Calculated properties

We ran LDA+U on CuGaO2 (R3m) (+3% biaxial strain in the (0001) plane) and found that its density of states within about 0.2 eV of the Fermi level is 0.297 states/eV per atom and its mean Fermi velocity is 1.973 10⁵ m/s.
When NiRb6Ge2O8 (P-1) is calculated with PBE+U, the volume is 21 Å³/atom.
We ran MACE-MPA-0 (machine-learned potential) on LaRu2Ge2 (I4/mmm) (-2% biaxial strain in the (110) plane) and found that its lowest optical phonon at the zone centre (negative if imaginary) is 77.82 cm⁻¹.
We ran PBEsol on sulfur (P3121) and found that its theoretical smallest direct gap is 2.191 eV.
When SrCuP (P63/mmc) is calculated with r²SCAN (remark: doubtful), the density of states within about 0.2 eV of the Fermi level is 0.058 states/eV per atom.
When ordered MoS0.25Se1.75 (P3m1) ((0001) plane strained biaxially by -0.5%) is calculated with GFN1-xTB (tight binding) (remark: doubtful: it relaxed to a cell whose proportions differ from the given one's by over 8%), the mean electron mass is 0.90 m_e.
We ran r²SCAN on VSrBO4 (Ccc2) and found that its largest spin moment on one atom is 1.860 μB.
When Zr2Pb3Se7 (I4/mmm) (in the unit cell of Pb3Zr2Te7) is calculated with PBEsol, the mean distance to the nearest neighbour is 2.848 Å and the mean distance from the Se site to its first shell of neighbours is 2.729 Å.
In experiments on Li2O (antifluorite, Fm-3m), the highest zone-centre phonon is 520 cm⁻¹ (powder, Raman spectroscopy). When lithium oxide (Pn-3m) is calculated with PET-OMAD-S (machine-learned potential) (remark: without LO-TO splitting), the top optical phonon is 741 cm-1.
When Sn11Ga (Cm) ((001) plane strained biaxially by -0.8%) is calculated with PBEsol (remark: doubtful), the energy relative to the unstrained cell is 1.025 meV/atom.
When AlW2N3 (P-6m2) is calculated with PBEsol, the density of states within about 0.2 eV of the Fermi level is 0.287 states/eV per atom.
We ran GFN1-xTB (tight binding) on AlB3N4 (Imm2) (at 1 GPa) and found that its mean electron mass is 1.00 m_e.